We ran r2SCAN on CaRh3GaSn (space group P-6m2) and found that its Vzz at the Ga nucleus is -9.65 ×10²¹ V/m², its quadrupole asymmetry parameter for gallium is 0.00, its Ga NQCC (absolute value) is 39.9 MHz, its maximum gallium nuclear quadrupole resonance (NQR) frequency is 19.9 MHz, its Vzz at the Sn nucleus is -14.7 ×10²¹ V/m² and its quadrupole asymmetry parameter for tin is 0.00.
We ran r2SCAN+rVV10 on C6H7BrClN (space group No. 29) and found that its Vzz at the N nucleus is 2.35 ×10²¹ V/m², its quadrupole asymmetry parameter for nitrogen is 0.14, its N NQCC (absolute value) is 1.16 MHz, its maximum nitrogen nuclear quadrupole resonance (NQR) frequency is 0.913 MHz, its Vzz at the Br nucleus is -8.99 ×10²¹ V/m² and its quadrupole asymmetry parameter for bromine is 0.76.
When NaLiZnS2 (space group No. 156) is calculated with r2SCAN, the Vzz at the Na nucleus is -0.144 ×10²¹ V/m², the quadrupole asymmetry parameter for sodium is 0.00, the Na NQCC (absolute value) is 0.362 MHz, the maximum sodium nuclear quadrupole resonance (NQR) frequency is 0.181 MHz, the Vzz at the Li nucleus is 0.14 ×10²¹ V/m² and the quadrupole asymmetry parameter for lithium is 0.00.
We ran r2SCAN on Y3Sc3IrSi2 (space group No. 189) and found that its Vzz at the Y nucleus is 0.84 ×10²¹ V/m², its quadrupole asymmetry parameter for yttrium is 0.17, its Vzz at the Sc nucleus is 2.73 ×10²¹ V/m², its quadrupole asymmetry parameter for scandium is 0.36, its Sc NQCC (absolute value) is 14.5 MHz and its maximum scandium nuclear quadrupole resonance (NQR) frequency is 3.07 MHz.
When ordered In0.5Ga0.5F2 (space group No. 12) is calculated with r2SCAN, the Vzz at the In nucleus is -3.38 ×10²¹ V/m², the quadrupole asymmetry parameter for indium is 0.41, the In NQCC (absolute value) is 63.1 MHz, the maximum indium nuclear quadrupole resonance (NQR) frequency is 10.4 MHz, the Vzz at the Ga nucleus is -6.50 ×10²¹ V/m² and the quadrupole asymmetry parameter for gallium is 0.02.
When Hf3ZnN (space group No. 12) is calculated with r2SCAN, the Vzz at the Zn nucleus is -4.66 ×10²¹ V/m², the quadrupole asymmetry parameter for zinc is 0.67, the Zn NQCC (absolute value) is 13.7 MHz, the maximum zinc nuclear quadrupole resonance (NQR) frequency is 3.84 MHz, the Vzz at the N nucleus is -0.78 ×10²¹ V/m² and the quadrupole asymmetry parameter for nitrogen is 0.96.
When strontium sulfate (space group No. 63) is calculated with r2SCAN, the Vzz at the Sr nucleus is 2.12 ×10²¹ V/m², the quadrupole asymmetry parameter for strontium is 0.39, the Sr NQCC (absolute value) is 15.6 MHz, the maximum strontium nuclear quadrupole resonance (NQR) frequency is 2.57 MHz, the Vzz at the S nucleus is -0.35 ×10²¹ V/m² and the quadrupole asymmetry parameter for sulfur is 0.07. Experimentally, SrSO4 (Pnma) has a field gradient asymmetry of 0.7 (for Sr, by solid-state NMR, on a powder), a quadrupole coupling of 28.3 MHz (for Sr, for ⁸⁷Sr, by solid-state NMR, on a powder) and a field gradient asymmetry of 0.84 (for S, give or take 0.1, by solid-state NMR).
We ran r2SCAN+rVV10 on Cs2GeOSeS (space group No. 12) and found that its Vzz at the Ge nucleus is 9.34 ×10²¹ V/m², its quadrupole asymmetry parameter for germanium is 0.38, its Ge NQCC (absolute value) is 44.3 MHz, its maximum germanium nuclear quadrupole resonance (NQR) frequency is 7.29 MHz, its Vzz at the O nucleus is -9.36 ×10²¹ V/m² and its quadrupole asymmetry parameter for oxygen is 0.90.